Calculated properties

Crystal; Symmetry; System; Theory; Remark; Result; measured
Ag2HgGeS4; No. 121; oxygen dopant on a sulfur site, substitution level 1/16; RS-DDH+SOC; -; "calculated widest gap near the Fermi level 1.075 eV; calculated gap between filled and empty levels 1.075 eV"; -
rutile GeO2; -; selenium dopant on a germanium site, substitution level 1/16; r2SCAN0; -; "calculated widest gap near the Fermi level 4.003 eV; calculated gap between filled and empty levels 4.003 eV"; undoped GeO2 (rutile, P42/mnm): band gap = 4.6 eV (single crystal, spectroscopic ellipsometry)
Bi3SbS3Te3; No. 8; -; DFT-LDA; -; "calculated widest gap near the Fermi level 0.436 eV; calculated gap between filled and empty levels 0.436 eV"; -
BaSrSiO4; No. 11; neutral oxygen monovacancy (site 2 of 3), 56 atoms per supercell; r2SCAN+D4; -; "calculated widest gap near the Fermi level 3.521 eV; calculated gap between filled and empty levels 3.521 eV"; -
NaBaHgSb; No. 216; -; HSE; -; "calculated widest gap near the Fermi level 1.227 eV; calculated gap between filled and empty levels 1.227 eV"; -
La3CuGeS7; No. 173; -; HSEsol; -; "calculated widest gap near the Fermi level 2.583 eV; calculated gap between filled and empty levels 2.583 eV"; band gap = 2.57 eV
Cs2Sn2O3; No. 166; -; DFT-LDA; -; "calculated widest gap near the Fermi level 0.976 eV; calculated gap between filled and empty levels 0.976 eV"; -
MgZn6O7; Cm; neutral O vacancy (site 2 of 7), 28-atom cell; r²SCAN; -; "calculated widest gap near the Fermi level 2.069 eV; calculated gap between filled and empty levels 2.069 eV"; -
karrooite (MgTi2O5); No. 63; selenium dopant on an oxygen site (next to 1 Mg and 3 Ti), substitution level 1/30; DFT-LDA; -; "calculated widest gap near the Fermi level 1.693 eV; calculated gap between filled and empty levels 1.693 eV"; undoped MgTi2O5 (Cmcm): band gap = 3.6 eV (298 K)
Ag2HgSiSe2Te2; No. 5; copper dopant on a mercury site, substitution level 1/4; SCAN+rVV10; -; "calculated widest gap near the Fermi level 0.273 eV; calculated gap between filled and empty levels 0.000 eV"; -
Mg2BiAsO6; No. 63; sulfur dopant on an oxygen site (4-fold site), substitution level 1/24; GGA-PBEsol; -; "calculated widest gap near the Fermi level 2.622 eV; calculated gap between filled and empty levels 2.622 eV"; -
NaLiSn2Br6; R3; -; GGA-PBEsol; -; "calculated widest gap near the Fermi level 2.278 eV; calculated gap between filled and empty levels 2.278 eV"; -
Ru2As3P; Pm; -; HSE; doubtful: the k-points may have missed a band edge, or a crossing of bands; "calculated widest gap near the Fermi level 0.926 eV; calculated gap between filled and empty levels 0.926 eV"; -
BaPt4As6; No. 15; -; GGA-PBEsol; -; "calculated widest gap near the Fermi level 0.208 eV; calculated gap between filled and empty levels 0.208 eV"; -
wolframite InTaO4; P2/c; Pt substituting for In, 12.5% Pt; HSE; -; "calculated widest gap near the Fermi level 2.092 eV; calculated gap between filled and empty levels 2.092 eV; net spin moment of the cell 1 μB; largest spin moment on one atom 0.596 μB"; -
In7AlP4As4; No. 35; neutral phosphorus-on-arsenic antisite (next to 4 In), 32 atoms per supercell; HSE; -; "calculated widest gap near the Fermi level 1.139 eV; calculated gap between filled and empty levels 1.139 eV"; -
In5Al3P8; Cm; As substituting for P (site 1 of 8), 1 in 16; GGA-PBEsol; -; "calculated widest gap near the Fermi level 1.208 eV; calculated gap between filled and empty levels 1.208 eV"; -
Li2SnI4; No. 2; neutral iodine monovacancy (5-fold site), 35 atoms per supercell; HSE; doubtful; calculated widest gap near the Fermi level 0.861 eV; -
nevskite (BiSe); -; vanadium dopant on a bismuth site (site 1 of 3), substitution level 1/18; HSE12; doubtful: the moment doesn't fit the electron count, so bands are partly filled on this k-mesh; "calculated widest gap near the Fermi level 0.281 eV; calculated gap between filled and empty levels 0.000 eV; net spin moment of the cell 2.998 μB; largest spin moment on one atom 2.660 μB"; -
Ge3Si; No. 11; -; HSE; -; "calculated widest gap near the Fermi level 0.847 eV; calculated gap between filled and empty levels 0.847 eV"; -
In3Ga3Al2N8; Pm; neutral N vacancy (site 8 of 8), 32-atom cell; HSE; doubtful: the moment doesn't fit the electron count, so bands are partly filled on this k-mesh; "calculated widest gap near the Fermi level 1.658 eV; calculated gap between filled and empty levels 0.000 eV; net spin moment of the cell 0.750 μB; largest spin moment on one atom 0.089 μB"; -
Be2SnSiAs4; No. 82; bismuth dopant on an arsenic site, 25% Bi doping; GW (G0W0@r2SCAN); -; "calculated widest gap near the Fermi level 0.708 eV; calculated gap between filled and empty levels 0.708 eV"; -
2H-CuAlO2; P63/mmc; Br substituting for O, 1 in 16; DD-r2SCANH; doubtful: the k-mesh, or the interpolation on it, may be too coarse; "calculated widest gap near the Fermi level 1.811 eV; net spin moment of the cell 0.500 μB; largest spin moment on one atom 0.136 μB"; -
Ti2Pt3S5Se5; P1; Ta substituting for Ti (next to 3 S and 3 Se), 1 in 4; HSE06+D3(BJ); -; "calculated widest gap near the Fermi level 0.585 eV; calculated gap between filled and empty levels 0.000 eV"; -